First-principles data

Formula, Space group, Case, experimental value, Theory, Mean atomic volume [Å3/atom]
ordered Si0.5Ge0.125Sn0.375, R3, -, -, DFT-r2SCAN, 23.3
ordered W1.5Mo1.5Al, R32, -, -, PET-OMAD-S (machine-learned potential), 15.0
rhombohedral Ni3C, -, +1% uniaxial strain along [11-20], -, DFT-PBEsol, 9.5
hcp Ba, -, -, "Ba (Im-3m): volume = 63.44 Å³/atom (300 K, diffraction)", DFT-HSE06, 68.1
NaNCO, Cmcm, -, -, PET-OMAD-S (machine-learned potential), 14.5
In5N2P2As, R3m, -, -, DFT-r2SCAN, 21.9
TaMo2C3, P-6m2, -, -, DFT-r2SCAN, 10.7
AlGaNP, P1, -, -, PET-MAD-S 1.6+D3(BJ) (machine-learned potential), 15.0
Rb2CsNbSe4, I-42m, -, -, SG4, 46.2
Ga2AlBP4, P3m1, -, -, PET-MAD-S 1.6 (machine-learned potential), 18.1
W2C, R-3m, -, -, DFT-PBEsol, 12.2
SbTeO, I4/mmm, -, -, r²SCAN+D3(BJ)-ATM, 21.9
NaLi2YSb2, P-3m1, -, -, DFT-r2SCAN, 22.8
defect chalcopyrite ZnGa2Se4, -, -, -, r²SCAN+D3(BJ), 23.7
CdSc2ZrO, P4/mmm, -, -, DFT (LDA), 16.6
PbSi4GeC4, Cm, -, -, DFT-PBEsol, 13.4
Sr3SnSe4, Pm-3m, -, -, PET-OMAD-S (machine-learned potential), 28.9
Li2HgSiSe2Te2, Fmm2, -, -, DFT-HSE06, 27.2
ordered Cd0.6Zn0.4Se0.4S0.4Te0.2, Imm2, -, -, Stillinger-Weber (force field), 25.6
Ga2Al, P4/mmm, -, -, MACE-MPA-0 (machine-learned potential), 18.4
K2InBiI6, R-3, -, -, PET-MAD-S 1.6+D3(BJ) (machine-learned potential), 45.4
Pd2AgSn2, P3m1, -, -, DFT-PBEsol, 19.1
Ag4HClBr2, P2/m, -, -, DFT-PBEsol, 18.9
ScAgTiS4, Imma, -, -, DFT-PBEsol, 19.9
RbAu3Si, R3m, +0.5% biaxial strain in the (11-20) plane, -, optB88-vdW, 23.9
ScAgSn, P6_3mc, -, "ScAgSn (P-62m): volume = 20.94 Å³/atom (293 K, diffraction)", DFT-r2SCAN, 21.5
NiAl5, P-3m1, -, -, DFT (LDA), 14.5
TiZrV2Si2, I4mm, -, -, N12, 15.1
Sc3AsS2Se4, Cm, -, -, HSE06+D3(BJ), 21.5
ordered HgSe0.2Te0.8, R3m, -, -, PET-OMat-S (machine-learned potential), 35.8
ordered Sn0.25Si0.125Ge0.625, Cm, -, -, DFT-PBEsol, 25.1
ordered Mg0.2Zn0.8S0.8Se0.2, R3m, +2% biaxial strain in the (0001) plane, -, SOGGA, 20.8